DFT results

compound  symmetry  case  theory  volume [Å³ per atom]  observed
cubic mercuric sulfate (HgSO$_{4}$)  F$\bar{4}$3m  -  LDA  24.4  HgSO4 (Pmn21): volume = 12.59 Å³/atom (diffraction)
hexagonal tin dioxide (SnO$_{2}$)  P6$_{3}$mc  -  LDA  12.4  SnO2 (P42/mnm): volume = 11.91 Å³/atom (diffraction)
monoclinic ordered PbSn$_{2}$S$_{1.5}$Se$_{1.5}$  Pm  -1% axial strain in the [001] direction  LDA  24.8  -
orthorhombic TiGeO$_{4}$  Cmmm  under biaxial strain of +1% in the (100) plane  PW91  10.4  -
Bi2SSeTe  R3m  (0001) plane strained biaxially by +0.5%  SevenNet-l3i5+D3(BJ) (machine-learned potential)  28.8  -
trigonal Ba$_{2}$SrZr$_{2}$SnO$_{9}$  P3m1  under 4 GPa pressure  PET-OMat-S+D3(BJ) (machine-learned potential)  14.2  -
LiPt6Pd  P4/mmm  -1% uniaxial strain along [001]  PET-OMat-S (machine-learned potential)  15.0  -
C15 CaAl$_{2}$  Fd$\bar{3}$m  -  LDA  20.1  volume = 21.49 Å³/atom (diffraction)
monoclinic ordered CdSe$_{0.25}$Te$_{0.75}$  Cm  -  bond-order (force field)  32.3  -
monoclinic CoPdSi$_{2}$  P2$_{1}$  under biaxial strain of +1% in the (100) plane  PBE  12.7  -
monoclinic Al$_{7}$Ga$_{2}$P$_{3}$As$_{6}$  Cm  -3% axial strain in the [100] direction  PBEsol  21.7  -
Zr2TiSnTe8  P2/m  -  PBE+D3(BJ)  28.7  -